Calculated properties

According to a hybrid's calculation of manganese's light (HSE06 ΔSCF on r²SCAN+U's structure, scaled to measurement), ZnInO(PO4) in C2/c, no. 15 has an energy of Mn²⁺'s emission of 1.65 eV.

At the a hybrid's calculation of manganese's light (HSE06 ΔSCF on r²SCAN+U's structure, scaled to measurement) level, CaHfO3 in R-3 shows an energy of Mn²⁺'s emission of 2.23 eV.

According to a hybrid's calculation of manganese's light (HSE06 ΔSCF on r²SCAN+U's structure, scaled to measurement), Ag2ZnBr2Cl2 in F-43m, no. 216 has an energy of Mn²⁺'s emission of 2.4 eV.

According to a hybrid's calculation of manganese's light (HSE06 ΔSCF on r²SCAN+U's structure, scaled to measurement), tetragonal Sr2MgWO6 (remark: relaxed in a mixed state, so perhaps too high) has an energy of Mn²⁺'s emission of 1.37 eV.